{"compound": "triclinic C₆H₁₄ClGdN₁₀O₇", "space_group": "P-1, No. 2", "method": "r²SCAN+rVV10", "mean atomic volume [A^3/atom]": 10, "observed": "volume = 10.39 Å³/atom (291 K, diffraction)"}
{"compound": "PtGeBi", "space_group": "P213", "method": "r2SCAN", "mean atomic volume [A^3/atom]": 22}
{"compound": "rhombohedral Ca₃La₅Se₈", "space_group": "R-3m, No. 166", "method": "r²SCAN+rVV10", "mean atomic volume [A^3/atom]": 27}
{"compound": "rhombohedral HfPtGa₆", "space_group": "R-3m, No. 166", "method": "r2SCAN", "mean atomic volume [A^3/atom]": 18}
{"compound": "orthorhombic Fe₃B₂", "space_group": "Immm, No. 71", "method": "r2SCAN", "mean atomic volume [A^3/atom]": 9}
{"compound": "CsAgCeBr6", "space_group": "P-31c", "method": "r²SCAN+rVV10", "mean atomic volume [A^3/atom]": 40}
{"compound": "monoclinic K₃HoBr₆", "space_group": "P2₁/c, No. 14", "method": "r²SCAN+rVV10", "mean atomic volume [A^3/atom]": 34}
{"compound": "hexagonal Zr₃V₂Ga₃", "space_group": "P6₃/mcm, No. 193", "method": "r2SCAN", "mean atomic volume [A^3/atom]": 18}
{"compound": "tetragonal CuMnSbO₆", "space_group": "P4₂nm, No. 102", "method": "r²SCAN+U", "mean atomic volume [A^3/atom]": 10}
{"compound": "orthorhombic ordered Pt₂Ga₀.₅Al₀.₅", "space_group": "Cmcm, No. 63", "method": "r2SCAN", "mean atomic volume [A^3/atom]": 15}
{"compound": "HgScBr3", "space_group": "R-3", "method": "r²SCAN+rVV10", "mean atomic volume [A^3/atom]": 34}
{"compound": "monoclinic Ba₃RhCu", "space_group": "P2₁/m, No. 11", "method": "r2SCAN", "mean atomic volume [A^3/atom]": 37}